Simulation summary

OFR2 run on YScV2O8 (No. 82) finished: calculated Eg = 2.54 eV
PBEsol+DMFT run on CaNbNO2 (P4mm) finished: calculated Eg = 2.49 eV [measured: CaNbNO2 (alloy, Pnma): band gap = 2.1 eV (optical absorption edge)]